Task: estimate the DFT (PBEsol) result for NaO4RbSe (P-3m1, No. 164).
Answer: average electron effective mass 0.51 m0

Task: estimate the DFT (PBEsol) result for AlBO3 (R-3c) (on the lattice of GaBO3).
Answer: ε_s 10.2

Task: estimate the GW (G₀W₀@PBE) result for ordered Sn0.5Ge0.5O2 (Cmmm, No. 65) (uniaxial strain ∥ [001]: +3%, transverse dimensions constant).
Answer: computed E_g^dir 1.932 eV

Task: estimate the DFT (r2SCAN) result for CrMoN2 (Cc, No. 9) (remark: doubtful).
Answer: DOS near E_F (about ±0.4 eV) 0.467 states/eV per atom

Task: estimate the DFT (PBE) result for Al2LaO6Y (I-42m, No. 121) (under biaxial strain of +2% in the (100) plane).
Answer: harmonic mean of the directional hole effective masses 0.975 m0

Task: estimate the DFT (PBE) result for Cs2S3 (Cmc21, No. 36) ([010]–[001] shear strain: +5.4%).
Answer: computed E_g^dir 1.396 eV

Q: What does SevenNet-l3i5 (machine-learned potential) give for ordered Sn0.5Si0.5C (P63mc, No. 186) (P3m1 ordering, 50% unlike pairs)?
A: The V/N is 13.2 Å³ per atom.

Task: estimate the DFT (PBEsol) result for CsLiO (Cmcm, No. 63).
Answer: density 3.411 g/cm^3, nearest-neighbor distance averaged over all atoms 2.140 Å, unit cell dimension a 5.309 Å, b-axis length 10.79 Å, lattice constant c 5.300 Å and ⟨d⟩ from the Li site to its 2 NNs 1.769 Å

Task: estimate the PBE+D3 result for InGaAsSb (Pmm2) (+2.4% biaxial strain in the (100) plane).
Answer: ΔE vs. the undeformed cell 10.78 meV per atom and half-trace of the in-plane stress tensor (compression negative) 2.430 GPa

Q: What does GFN1-xTB (tight binding) give for ordered Ge0.75Si0.25 (P-6m2, No. 187) (uniaxial strain ∥ [0001]: +3%, transverse dimensions constant)?
A: The minimum optical phonon frequency ω_min at the Γ point (imaginary modes negative) is 46.66 cm-1.

Q: What does r2SCAN+rVV10 give for Ge2Sc2Te5 (P-3m1, No. 164) (under biaxial strain of +0.5% in the (11-20) plane)?
A: The unit cell dimension a is 4.184 Å, the lattice constant c is 17.17 Å, the density is 5.590 g/cm^3, the nearest-neighbor distance averaged over all atoms is 2.910 Å, the shortest center-to-vertex distance in the Sc coordination polyhedron is 2.841 Å and the longest Sc bond length in the first coordination shell is 3.090 Å.

Q: What does PET-OMat-S (machine-learned potential) give for AlMn2Zn (P4/mmm, No. 123) (uniaxial [001] strain of -1.6%)?
A: The ΔE vs. the undeformed cell is 1.717 meV per atom and the uniaxial tensile stress (negative in compression) is -2.096 GPa.

Q: What does DFT (LDA) give for CN4Ti5 (R-3m, No. 166)?
A: The formation enthalpy is -1.95 eV atom⁻¹.

Q: What does DFT (PBE) give for C3Si2Zr (P3m1, No. 156) (remark: doubtful)?
A: The harmonic mean of the directional hole effective masses is 0.905 m0.

Q: What does PBE+U give for cubic O3SrTi (under biaxial strain of +1.6% in the (001) plane)?
A: The V/N is 12.8 Å³ per atom.
In the lab, unstrained O3SrTi (Pm-3m) shows a volume of 11.91 Å³/atom (diffraction).

Q: What does DFT (PBE) give for InAlPAs (P-4m2) (on the lattice of InGaPAs)?
A: The nearest-neighbor distance averaged over all atoms is 2.501 Å and the ⟨d⟩ from the Al site to its 4 NNs is 2.465 Å.

Task: estimate the DFT (r2SCAN) result for C2SiTi (P3m1, No. 156) (P3m1 ordering, 38% unlike pairs) (remark: doubtful: it includes the strain energy of another functional's geometry).
Answer: ΔE relative to the P3m1 ordered structure (25% unlike pairs) 25.63 meV per atom

Q: What does DFT (PBE) give for Al3As3B2Sb2 (R3m, No. 160) (pressurized to 4 GPa)?
A: The V/N is 20.7 Å³ per atom.

Q: What does LAK give for MoN2Zr (P-6m2, No. 187) (with the lattice vectors of HfZrN2)?
A: The computed VBM–CBM gap is 0.00 eV.

Q: What does MACE-MPA-0 (machine-learned potential) give for H2NbO6Ta (R3, No. 146) (remark: without LO-TO splitting)?
A: The ω_max(Γ) is 1251 cm-1.

Task: estimate the DFT (PBE) result for As4Er3Na3Ni (P63mc, No. 186).
Answer: V/N 22.4 Å³ per atom

Q: What does WC give for MnFeCo3Ni3 (P-4m2)?
A: The magnetization M is 1.35 μ_B/atom.

Task: estimate the DFT (PBEsol) result for ordered W0.75Mo0.25Si2 (C2/m, No. 12) (under biaxial strain of +1.5% in the (010) plane).
Answer: DOS near E_F (about ±0.4 eV) 0.141 states/eV per atom, ΔE vs. the undeformed cell 10.47 meV per atom and half-trace of the in-plane stress tensor (compression negative) 8.149 GPa

Task: estimate the DFT (r2SCAN) result for diamond-cubic Ge.
Answer: compression modulus 73 GPa
As measured, it has a bulk modulus of 77 GPa (experimental reference value).